DFT results

Compound & Symmetry & System & Method & Remark & Result & expt. \\
\hline
Pt$_3$Na$_2$O$_4$ & #71 & - & DFT-HSE06 & - & calculated smallest valence-to-conduction band gap at the same k-point 1.846 eV & - \\
C$_9$H$_8$ClNO$_3$ & #2 & at 1.5 GPa & evGW0@r²SCAN & - & calculated band gap 5.6 eV & - \\
Ni$_4$Pt$_7$ & #2 & (010) plane strained biaxially by -2% & DFT-PBEsol & - & cell volume per atom 13 Å3/atom & - \\
AuSi2 & Pbca & +4.5% shear strain between [100] and [001] & MACE-MPA-0 (machine-learned potential) & - & total energy per atom referenced to zero strain -8.233 meV atom⁻¹; σ$_{shear}$ 0.691 GPa & - \\
AlNi$_6$Ti & #25 & - & PET-OMat-S (machine-learned potential) & - & lowest q = 0 optical phonon frequency ν$_{opt}$ (minus sign if imaginary) 126.8 cm⁻¹ & - \\
Zn$_3$Pb$_3$S$_2$Se$_4$ & #8 & - & DFT-PBEsol & - & formation energy -0.5 eV atom⁻¹ & - \\
CsErCdTe3 & Cmcm & +1.5% uniaxial strain along [001] & DFT-PBEsol & - & net magnetic moment μ 0.5 μ_B/atom & - \\
HfLi$_2$K$_2$S$_4$ & #12 & - & DFT-PBEsol & - & compression modulus 40 GPa & - \\
Pb3STeSe & No. 12 & +1.2% biaxial strain in the (100) plane & DFT (LDA) & - & m$_e$* 0.12 m_0 & - \\
BaPtGe & P213 & - & WC & doubtful: it includes the strain energy of another functional's geometry & formation energy -0.9 eV atom⁻¹ & - \\
Ir$_2$ScHf & #131 & under uniaxial strain of +3.6% in the [100] direction, other dimensions fixed & DFT-r2SCAN & - & total energy per atom referenced to zero strain 13.16 meV atom⁻¹; longitudinal stress in uniaxial tension (+) or compression (−) 7.833 GPa & - \\
CrAs$_2$ & #34 & at 5 GPa & DFT-PBEsol & - & net magnetic moment μ 0.0 μ_B/atom & - \\
CaBAsO$_5$ & #152 & - & SevenNet-l3i5 (machine-learned potential) & without LO-TO splitting & highest Γ-point phonon frequency 1142 cm⁻¹ & - \\
SC16 GaAs & #205 & (001) plane strained biaxially by +0.8% & GFN1-xTB (tight binding) & - & cell volume per atom 22 Å3/atom & unstrained GaAs (F-43m): volume 22.59 Å³/atom (diffraction) \\
Sn$_2$CoAuNi$_8$ & #156 & - & WC & - & mean density of states in a window of roughly ±0.4 eV centred on E$_F$ 1.182 states/eV per atom; spin polarization near the Fermi level -30.40 %; maximum local spin moment 1.578 μB & - \\
rock-salt LaN & #225 & - & DFT (LDA) & - & cell volume per atom 18 Å3/atom & volume 18.30 Å³/atom (diffraction) \\
TaSi$_3$C$_4$ & #160 & - & DFT-r2SCAN & - & formation energy -0.2 eV atom⁻¹ & - \\
Sn7S6Se & R-3 & +2.25% biaxial strain in the (11-20) plane & DFT-PBEsol & - & cell volume per atom 25 Å3/atom & - \\
ZnMgS$_2$ & #115 & (001) plane strained biaxially by +0.75% & vdW-DF3-opt2 & without LO-TO splitting & highest Γ-point phonon frequency 350 cm⁻¹ & - \\
spinel MoLi$_2$O$_4$ & - & - & LDA+U & - & m$_e$* 2.16 m_0 & - \\
alpha-KrF2 & I4/mmm & at 0.5 GPa & HSE06+D3 & - & m$_e$* 1.09 m_0 & - \\
Sc2Pd2Ge3 & Cmcm & - & DFT-r2SCAN & - & formation energy -0.8 eV atom⁻¹ & - \\
CuCNTe & #186 & - & TPSSh & - & calculated band gap 2.2 eV & - \\
CdAs2 & I4122 & - & GLLB-SC & doubtful & m$_e$* 0.10 m_0 & electron mass 0.2 m_e \\